We ran DFT (r2SCAN) on Sn2Ti6C5 (No. 166) and found that its atomic volume is 12.8 Å^3/atom.

When PtK2F4 (No. 12) is calculated with r2SCAN+rVV10, the atomic volume is 16.7 Å^3/atom.

We ran DFT-PBEsol on TiTb2N2S2 (No. 64) and found that its atomic volume is 15.6 Å^3/atom.

We ran DFT (r2SCAN) on YbCuSb (P63/mmc) and found that its atomic volume is 22.3 Å^3/atom.

We ran DFT (r2SCAN) on InSr2N (No. 63) and found that its atomic volume is 26.1 Å^3/atom.

When Hg3Se2F2 (No. 199) is calculated with r2SCAN+rVV10, the atomic volume is 20.4 Å^3/atom.

We ran DFT-PBE on InLa3 (No. 225) and found that its atomic volume is 32.9 Å^3/atom. When InLa3 (Pm-3m) is measured, the volume is 32.88 Å³/atom (diffraction).

When cubic perovskite SrCoO3 (Pm-3m) is calculated with r2SCAN+U, the atomic volume is 11.2 Å^3/atom. When it is measured, the volume is 11.23 Å³/atom (diffraction).

When Ir5Mg2GeB2 (No. 127) is calculated with DFT (r2SCAN), the atomic volume is 12.9 Å^3/atom.

When AlTe2 (No. 12) is calculated with r2SCAN+rVV10, the atomic volume is 31.8 Å^3/atom.

We ran DFT (r2SCAN) on Al3Co (No. 62) and found that its atomic volume is 14.0 Å^3/atom.

We ran vdW-DF-cx on InOCl (indium oxide chloride) (No. 59) and found that its atomic volume is 20.1 Å^3/atom.